KAsS2 (space group #164)
functional: HISS
lowest ω_opt(Γ) (< 0 if imaginary): -141.7 cm-1

PdSn (space group P63/mmc)
functional: PBEsol
volume per atom: 19.7 Å^3/atom
measured: PdSn (Pnma): volume = 18.74 Å³/atom (diffraction)

Mg2SnPbS2Se2 (space group Cm)
functional: HISS
volume per atom: 23.0 Å^3/atom

CdBe3S3Se (space group #25), +1.5% uniaxial strain parallel to [100]
functional: PBEsol
strain energy: 1.287 meV atom⁻¹
stress along the uniaxial loading direction (positive for tension): 1.690 GPa

CdGa4P4Se (space group #160), sheared by +3.6% between the [1-100] and [11-20] axes
functional: HSE06
calculated energy gap: 1.95 eV

ScHf3Ti2 (space group #189)
functional: MACE-MPA-0 (machine-learned potential)
remark: without LO-TO splitting
maximum zone-center phonon frequency (no LO-TO splitting): 181 cm-1

Pb4MgS5 (space group #166)
functional: HISS
lowest ω_opt(Γ) (< 0 if imaginary): 31.24 cm-1

L12-ordered Ni3Co, (001) in-plane biaxial strain of +0.8%
functional: HSE06
remark: doubtful: the cells may be in different spin or electronic states, so their differences needn't come from the stated change
lowest ω_opt(Γ) (< 0 if imaginary): 195.9 cm-1